First-principles data

Calculations on Al5CuNiPt2 [P3m1, no. 156] (+1.5% strain applied along the [0001] axis) with revTPSS yield an atomic volume of 16.2 Å³/atom.
As measured, Nb2O5 (amorphous) has a band gap of 3.4 eV. Calculations on R-Nb2O5 [C2/m] with PBE (remark: doubtful: the pseudopotential, basis or grid may have caused an error) yield a theoretical Eg of 2.45 eV.
With PET-OMat-S+D3(BJ) (machine-learned potential), we obtain for ordered Se1.5S5.5As [P-1, no. 2] (+1.6% strain applied along the [001] axis) an atomic volume of 22.7 Å³/atom.
Calculations on ZrTi7N4 [Amm2] (-2% uniaxial strain along [001]) with PBEsol yield a mean density of states in a window of roughly ±0.4 eV centred on EF of 0.532 states/eV per atom.
When ZrO2 (tetragonal, P42/nmc) at ambient pressure is measured, the highest zone-centre phonon is 648 cm⁻¹ (powder, Raman spectroscopy). With MACE-MPA-0+D3(BJ) (machine-learned potential), we obtain for t-ZrO2 (pressurized to 2 GPa) (remark: without LO-TO splitting) a highest-frequency Γ mode without LO–TO splitting of 620 cm⁻¹.
Calculations on a freestanding sheet of MnBr2 with PBEsol (remark: not the ground state) yield a maximum atom-resolved spin moment of 4.301 μ_B.
With PBEsol, we obtain for rutile NbO2 a mean density of states in a window of roughly ±0.2 eV centred on EF of 0.521 states/eV per atom.
Calculations on Pd2LaAs2 [I4/mmm, no. 139] (biaxial ε∥ = -2%, (001) plane) with LDA yield a mean density of states in a window of roughly ±0.2 eV centred on EF of 0.320 states/eV per atom, an energy difference ΔE with respect to the unstrained lattice of 6.247 meV per atom and a ⟨σ∥⟩ (tension positive) of -2.691 GPa.
Calculations on VZr2HfN4 [Pmm2, no. 25] with PBEsol yield a calculated density of 8.833 g/cm3, an average nearest-neighbor distance of 2.183 Å, an a-axis length of 3.142 Å, a lattice constant b of 4.469 Å, a lattice parameter c of 6.265 Å and a mean distance d_avg of the 6 nearest atoms from the V site of 2.190 Å.
Calculations on Co3Pd [R-3m, no. 166] (biaxial ε∥ = -0.75%, (0001) plane) with PBEsol yield a mean density of states in a window of roughly ±0.2 eV centred on EF of 1.141 states/eV per atom, an average Fermi velocity of 2.897 10⁵ m/s, a spin polarisation near the Fermi level of -70.68 % and a maximum atom-resolved spin moment of 1.756 μ_B.
Calculations on AgAl [Pmmn] (+2.4% biaxial strain in the (010) plane, other dimensions held) with PET-MAD-S 1.6 (machine-learned potential) (remark: without LO-TO splitting) yield a highest-frequency Γ mode without LO–TO splitting of 244 cm⁻¹.
Calculations on ordered SnS0.25Se0.75 [Pm, no. 6] with r2SCAN+rVV10 yield a calculated density of 5.782 g/cm3, an average nearest-neighbor distance of 2.713 Å, an a-axis length of 4.551 Å, a lattice constant b of 4.086 Å, a lattice parameter c of 11.49 Å and a conventional unit cell angle β of 90.13 °.
With GFN1-xTB (tight binding), we obtain for Bi3Se4Br [C2/m, no. 12] (-1.6% strain applied along the [010] axis) an atomic volume of 25.0 Å³/atom.
Calculations on Sn2SSe [R-3m] (-0.5% biaxial strain in the (11-20) plane) with PBEsol yield an atomic volume of 24.8 Å³/atom.
With GFN1-xTB (tight binding), we obtain for Ni4GeSi3 [Pm] (remark: doubtful: it relaxed to a cell whose proportions differ from the given one's by over 8%) a lowest optical phonon frequency at Γ (imaginary shown as negative) of 77.24 cm⁻¹.
Calculations on RbCSeF3 [P2_1/c, no. 14] with PBE+D3(BJ) (remark: doubtful) yield a hole conductivity effective mass (directional harmonic mean) of 4.829 mₑ.
With PBE, we obtain for Ni2RuSi6 [Immm, no. 71] an atomic volume of 14.0 Å³/atom.
Calculations on In2Zr3Sr3N2 [P-4m2, no. 115] with PET-OMat-S (machine-learned potential) yield an atomic volume of 23.0 Å³/atom.
Calculations on ZrWTe4 [Cm, no. 8] (pressurized to 3 GPa) with r2SCAN+D3(BJ) yield an atomic volume of 25.8 Å³/atom.
With PBEsol, we obtain for Sr2InMnO5F [Pmmm] (remark: not the ground state) a bulk modulus B of 138 GPa.
Calculations on HgZn3S3Te [Cm] (+1.5% uniaxial strain along [001], other dimensions held) with PBEsol yield an energy difference ΔE with respect to the unstrained lattice of 1.291 meV per atom and a tension-positive uniaxial stress of 1.212 GPa.
Calculations on Ni3CoTi4Si4 [Pm, no. 6] with WC yield a mean density of states in a window of roughly ±0.4 eV centred on EF of 0.640 states/eV per atom.
With PET-OMat-S (machine-learned potential), we obtain for Pt2Co3Fe5 [P4/mmm, no. 123] a C44 of 102.5 GPa, a Poisson's ratio (Voigt–Reuss–Hill average) of 0.331, a polycrystalline longitudinal sound velocity of 5.067 km s⁻¹, a transverse acoustic velocity vT in polycrystalline form of 2.549 km s⁻¹ and a Debye temperature from elastic wave velocities of 366.8 K.
With PBEsol, we obtain for Co5N8 [F-43m, no. 216] (remark: doubtful) a ΔHf of 0.60 eV per atom.